With r2SCAN meta-GGA, we obtain for a neutral Ba interstitial in Ba2SrCaSe4 (space group P2/m) (32-atom cell, from the pure elements) a defect formation enthalpy ΔH_f of 2.73 eV.

With vdW-DF2, we obtain for Al6NiRh3 (space group P3m1, trigonal) a DOS near E_F (about ±0.2 eV) of 0.499 states/eV per atom.

With MACE-MPA-0 (machine-learned potential), we obtain for a Hf-for-Ti substitution (site 1 of 3) in Rh3Ti5 (space group P4/mmm, tetragonal) (substitution level 1/20) a substitution energy E_sub of -0.05 eV.

Calculations on NiPd3 (100) (space group I4/mmm, tetragonal) (film thickness 7.6 Å) with DFT (PBEsol) yield an average nearest-neighbor distance of 2.600 Å, a slab thickness between the outermost nuclei of 5.718 Å and a minimum distance between any two atoms of 2.549 Å.

With r2SCAN meta-GGA, we obtain for VBiMg2O6 (space group Cmcm, orthorhombic) a calculated maximum bandgap in the neighbourhood of the Fermi energy of 3.729 eV and a calculated HOMO-LUMO gap of 3.729 eV.

Calculations on BiSnCuCo (11-20) (space group P3m1, trigonal) (film thickness 8.1 Å) with DFT-LDA yield a DOS near E_F (about ±0.2 eV) of 0.890 states/eV per atom.

With DFT (PBEsol), we obtain for Be3Zn4Te7 (space group R3m) a bulk modulus B_0 of 54 GPa.

Calculations on InAu2 (space group I4/mcm, tetragonal) with HSE12s yield a calculated band gap of 0.00 eV.

With SG4, we obtain for a 2D slab of Pb2GeBr6 (space group P-31m, trigonal) (number of layers: 1) (remark: doubtful: it includes the strain energy of another functional's geometry) an enthalpy of formation of -0.84 eV atom⁻¹.

Calculations on Mg8Si8SeO23 (space group Pm, monoclinic) with HSE06 hybrid DFT (remark: doubtful: the cells may differ in a second way, such as a distortion that only some of them made, so their differences needn't come from the stated change) yield a calculated maximum bandgap in the neighbourhood of the Fermi energy of 5.463 eV.

Calculations on IrPTe (001) (space group Pbca, orthorhombic) (film thickness 6.1 Å) with DFT-LDA yield a calculated band gap of 0.79 eV.

With DD-RSH-CAM, we obtain for a neutral missing Cd atom (site 2 of 3) in Cd3MgSe4 (space group P3m1, trigonal) (32-atom simulation cell) (remark: doubtful: the moment doesn't fit the electron count, so bands are partly filled on this k-mesh) a calculated maximum bandgap in the neighbourhood of the Fermi energy of 1.738 eV, a calculated HOMO-LUMO gap of 0.000 eV, a M_tot per cell of 1 Bohr magnetons and a highest spin moment of any atom of 0.451 Bohr magnetons.

With DFT (PBEsol), we obtain for Ni4CoV4 (space group I4/mmm, tetragonal) a DOS near E_F (about ±0.4 eV) of 1.262 states/eV per atom and a ΔH_mix relative to V4Co5 (I4/mmm) and V4Ni5 (I4/mmm) of 20.67 meV per atom.

Calculations on a P-for-Te substitution (5-fold site) in PtNa2Te2 (space group Cmc21, orthorhombic) (substitution level 1/12) with DD-PBE0 yield a calculated maximum bandgap in the neighbourhood of the Fermi energy of 0.667 eV, a calculated HOMO-LUMO gap of 0.667 eV, a M_tot per cell of 1 Bohr magnetons and a highest spin moment of any atom of 0.287 Bohr magnetons.

With r2SCAN meta-GGA, we obtain for a Ru-for-Fe substitution in Ni5FeP (space group P4/mmm, tetragonal) (substitution level 1/4) a substitution energy E_sub of 1.18 eV.

Calculations on Zr3Y (space group P63/mmc, hexagonal) with mBEEF yield a DOS near E_F (about ±0.2 eV) of 0.828 states/eV per atom.

With r2SCAN meta-GGA, we obtain for a Ta-for-Nb substitution in wolframite-type scandium orthoniobate (space group P2/c, monoclinic) (substitution level 1/4) (remark: doubtful) a substitution energy E_sub of -0.71 eV.

When Pt3Si (C2/m) is measured, a = 7.724, b = 7.767, c = 5.39 Å (on the paper's own axes). Calculations on monoclinic Pt3Si with DFT (PBEsol) yield an a of 7.704 Å, a cell parameter along the b axis of 7.776 Å, a c of 5.379 Å and a cell angle beta (conventional cell) of 133.5 degrees.

Calculations on a K-for-La substitution (14-fold site) in Cu5YLa4 (space group P4/mmm, tetragonal) (doped with 25% potassium) with v2-sregTM yield a DOS near E_F (about ±0.4 eV) of 0.947 states/eV per atom.

With MS2, we obtain for AlGaMgSe2TeS (space group P1, triclinic) (remark: doubtful: it includes the strain energy of another functional's geometry) an enthalpy of formation of -0.90 eV atom⁻¹.

With r2SCAN meta-GGA, we obtain for a thin (100)-oriented layer of GaZn2AgS4 (approximately 11 Å in thickness, {110}-oriented with respect to the parent tetragonal axes) an E_vac − E_VBM of 6.37 eV.

With PBEsol+DMFT, we obtain for Fe substituting for Cr in A15 Cr3Rh (space group Pm-3n) (1 in 24) a largest persistent d-electron local moment in the paramagnet of 0.824 Bohr magnetons and a largest instantaneous d-shell magnetic moment of 2.139 Bohr magnetons.

Calculations on In substituting for Hf in Hf2S (space group P63/mmc) (1 in 16) with HISS yield a DOS near E_F (about ±0.4 eV) of 0.252 states/eV per atom.

Calculations on a Ni-for-vanadium substitution in B2 RuV (space group Pm-3m, cubic) (substitution level 1/16) with optB86b-vdW yield a DOS near E_F (about ±0.4 eV) of 1.306 states/eV per atom.

With HSE06 hybrid DFT, we obtain for a neutral missing F atom (site 6 of 6) in a sheet of Ta2MnF12 (30-atom simulation cell) a conduction band minimum below the vacuum level of 3.65 eV.

Calculations on Au substituting for Hf (4-fold site) in Hf3Si2 (space group P4/mbm) (1 in 24) with SevenNet-0 (machine-learned potential) yield a substitution energy E_sub of 1.13 eV.

Calculations on a Se-for-Pd substitution in kotulskite (palladium monotelluride) (substitution level 1/16) with r2SCAN-L (remark: doubtful: it includes the strain energy of another functional's geometry) yield a substitution energy E_sub of 1.63 eV.

With DFT (PBEsol), we obtain for a neutral missing In atom in In2Cu3 (space group P-3m1, trigonal) (45-site supercell, μ_Cu at the Cu-rich limit) (remark: doubtful) a defect formation enthalpy ΔH_f of 1.24 eV.

With WC, we obtain for AlZnNi4 (100) (space group C2/m, monoclinic) (film thickness 15.3 Å) (remark: doubtful: it includes the strain energy of another functional's geometry) a surface energy σ of 2.45 J m⁻².

With HSE06 hybrid DFT, we obtain for Ga2Ta2O2BrCl7 (space group P1, triclinic) (remark: doubtful: it includes the strain energy of another functional's geometry) a ΔH_mix relative to TaGaOCl4 (C2) and TaGaOBr4 (C2) of -0.811 meV per atom.

With PET-OMAD-S (machine-learned potential), we obtain for Ti2ZrSi2 (space group P4/mbm, tetragonal) a Θ_D (elastic) of 564.7 K.

Calculations on a B-for-C substitution in AuIrSr2C (space group P4/mmm, tetragonal) (substitution level 1/6) with r2SCAN meta-GGA yield a substitution energy E_sub of 0.80 eV.